Computed values

Task: estimate the r²SCAN result for BaGa3 [P63/mmc].
Answer: V/N 26.1 A^3/atom

Task: estimate the r2SCAN+U result for NpPb2KBr8 [No. 10].
Answer: V/N 38.1 A^3/atom

Task: estimate the r2SCAN+rVV10 result for C14H18Ag2Br4N2 [No. 14].
Answer: V/N 12.1 A^3/atom

Q: What does r²SCAN give for CuMnScSi2 [No. 119]?
A: The V/N is 15.1 A^3/atom.

In the lab, C5H4Br2CuN (P21/c) shows a volume of 13.69 Å³/atom (298 K, diffraction).
Q: What does r2SCAN+rVV10 give for C5H4Br2CuN [P21/c]?
A: The V/N is 13.2 A^3/atom.

As measured, Cu3Ba2LiO6 (Fmmm) has a volume of 14.09 Å³/atom (diffraction).
Task: estimate the r²SCAN result for Cu3Ba2LiO6 [No. 69].
Answer: V/N 13.8 A^3/atom

Q: What does r²SCAN give for In5AgCa [No. 123]?
A: The V/N is 25.1 A^3/atom.

Task: estimate the r²SCAN result for CuPdRh [No. 129].
Answer: V/N 13.4 A^3/atom